Computed values

calcite-type InBO3 / GW (G₀W₀@PBE) / calculated Eg (direct) 5.281 eV
Sr3V2O8 (R-3m), +1.5% uniaxial strain along [1-100], other dimensions held / DFT (r2SCAN) / calculated Eg (direct) 4.181 eV; vs measured: unstrained Sr3V2O8 (R-3m): band gap = 3.45 eV (powder, 295 K, UV-visible diffuse reflectance)
monoclinic TlNbOBr4 (C2), (010) biaxial strain, ε∥ = +1.6%, ε⊥ = 0 / hybrid DFT (HSE06) / calculated Eg (direct) 2.210 eV
rhombohedral Sr4CaTe5 (R-3m) / hybrid DFT (HSE06) / calculated Eg (direct) 3.307 eV
monoclinic C16H6Cl2N4 (P21/c), at a pressure of 1 GPa / HSE06+D3(BJ) (remark: doubtful: the cell may not be fully relaxed) / calculated Eg (direct) 2.319 eV / hole conductivity effective mass (directional harmonic mean) 2.834 mₑ
tetragonal SiGeO4 (I-4) / mBJ / calculated Eg (direct) 7.788 eV
rhombohedral Zr3TiS8 (R-3m), at a pressure of 1 GPa / r²SCAN0 / calculated Eg (direct) 2.135 eV
monoclinic Bi2Sb4SeTe8 (Cm) / GW (G₀W₀@r²SCAN) / calculated Eg (direct) 0.567 eV